Simulation summary

* In3GaN3Sb in Pm, #6: r2SCAN+rVV10 (remark: doubtful: it includes the strain energy of another functional's geometry) ΔHf 0.07 eV per atom
* VZrTi2Si8 in Amm2, #38: DFT-r2SCAN ΔHf -0.48 eV per atom
* In2NP in R3m, #160: DFT-PBEsol ΔHf 0.06 eV per atom
* CaO: optB88-vdW ΔHf -3.45 eV per atom; vs experiment: formation enthalpy = -635 kJ/mol, or -3.29 eV/atom (298 K, Kubaschewski thermochemical tables)
* Li6S2HCl in C2, #5: PET-OMat-S+D3(BJ) (machine-learned potential) ΔHf -1.23 eV per atom
* In3SbS3 in R3c: PET-OMAD-S (machine-learned potential) ΔHf -0.37 eV per atom
* GaInAl2N4 in P4/mmm: PET-MAD-S 1.6 (machine-learned potential) ΔHf -0.61 eV per atom
* WSeO6 in P6/mmm, #191: DFT (LDA) ΔHf -1.43 eV per atom
* MoSTe in R3m: optB88-vdW ΔHf -0.57 eV per atom
* Ba3Ru2O7 in I4/mmm, #139: DFT-r2SCAN (remark: doubtful: it includes the strain energy of another functional's geometry) ΔHf -2.19 eV per atom
* Sn2Zr2CGe3 in R3m: DFT-PBEsol ΔHf 0.26 eV per atom
* In2CH2 in I-4m2, #119: DFT-PBEsol ΔHf 0.71 eV per atom